{"compound": "monoclinic F₄NaTa", "space_group": "P2₁/c", "method": "r2SCAN+rVV10", "maximum on-site magnetic moment [Bohr magnetons]": 0.73, "saturation magnetisation μ_0M_s [T]": 0.00, "energy of the lowest non-ferromagnetic order relative to the ferromagnetic state [meV per magnetic atom]": -28}
{"compound": "cubic potassium hexaiodorhenate(IV) (K₂ReI₆)", "space_group": "Fm3̄m", "method": "PBE", "maximum on-site magnetic moment [Bohr magnetons]": 2.00, "saturation magnetisation μ_0M_s [T]": 0.00, "energy of the lowest non-ferromagnetic order relative to the ferromagnetic state [meV per magnetic atom]": -27}
{"compound": "K4Co3F12", "space_group": "C2/m", "method": "r2SCAN+U", "remark": "the magnetic order is undecided", "maximum on-site magnetic moment [Bohr magnetons]": 3.07, "saturation magnetisation μ_0M_s [T]": 0.22, "energy of the lowest non-ferromagnetic order relative to the ferromagnetic state [meV per magnetic atom]": -59}
{"compound": "rhombohedral GaGdIr₃Y", "space_group": "R3m", "method": "PBE", "maximum on-site magnetic moment [Bohr magnetons]": 6.94, "saturation magnetisation μ_0M_s [T]": 0.75, "Fermi-level spin polarization magnitude [%]": 3, "energy of the lowest non-ferromagnetic order relative to the ferromagnetic state [meV per magnetic atom]": 0.0}
{"compound": "MnF4", "space_group": "Cmce", "method": "r2SCAN+U", "maximum on-site magnetic moment [Bohr magnetons]": 2.35, "saturation magnetisation μ_0M_s [T]": 0.00, "energy of the lowest non-ferromagnetic order relative to the ferromagnetic state [meV per magnetic atom]": -10}
{"compound": "tetragonal B₂Fe₅P", "space_group": "I4/mcm", "method": "PBE", "maximum on-site magnetic moment [Bohr magnetons]": 1.96, "saturation magnetisation μ_0M_s [T]": 1.30, "Fermi-level spin polarization magnitude [%]": 39, "energy of the lowest non-ferromagnetic order relative to the ferromagnetic state [meV per magnetic atom]": 19, "observed": "ordered moment = 1.73 μB (tetragonal, for Fe, magnetization), saturation moment per atom = 1 μB (tetragonal Cr5B3 type, ceramic, 5 K, SQUID magnetometry)"}
{"compound": "orthorhombic GdGeTl₈", "space_group": "Cmcm", "method": "r²SCAN", "remark": "the magnetic order is undecided", "maximum on-site magnetic moment [Bohr magnetons]": 7.13, "saturation magnetisation μ_0M_s [T]": 0.30, "Fermi-level spin polarization magnitude [%]": 1, "energy of the lowest non-ferromagnetic order relative to the ferromagnetic state [meV per magnetic atom]": 0.0}
{"compound": "LiUO3", "space_group": "R3c", "method": "r2SCAN+U", "maximum on-site magnetic moment [Bohr magnetons]": 0.93, "saturation magnetisation μ_0M_s [T]": 0.00, "energy of the lowest non-ferromagnetic order relative to the ferromagnetic state [meV per magnetic atom]": -7}
{"compound": "Ba2FeO4", "space_group": "C2/m", "method": "r²SCAN", "maximum on-site magnetic moment [Bohr magnetons]": 2.84, "saturation magnetisation μ_0M_s [T]": 0.00, "energy of the lowest non-ferromagnetic order relative to the ferromagnetic state [meV per magnetic atom]": -3}
{"compound": "triclinic AgF₆Pt", "space_group": "P1̄", "method": "r²SCAN", "maximum on-site magnetic moment [Bohr magnetons]": 0.48, "saturation magnetisation μ_0M_s [T]": 0.00, "energy of the lowest non-ferromagnetic order relative to the ferromagnetic state [meV per magnetic atom]": -1}
{"compound": "rhombohedral B₆Fe₂Pr₅", "space_group": "R3̄m", "method": "PBE", "remark": "4f moments left out", "maximum on-site magnetic moment [Bohr magnetons]": 0.36, "saturation magnetisation μ_0M_s [T]": 0.03, "Fermi-level spin polarization magnitude [%]": 13, "energy of the lowest non-ferromagnetic order relative to the ferromagnetic state [meV per magnetic atom]": 3}
{"compound": "cubic AgBr₆Cs₂W", "space_group": "Fm3̄m", "method": "r2SCAN+rVV10", "maximum on-site magnetic moment [Bohr magnetons]": 1.96, "saturation magnetisation μ_0M_s [T]": 0.00, "energy of the lowest non-ferromagnetic order relative to the ferromagnetic state [meV per magnetic atom]": -7}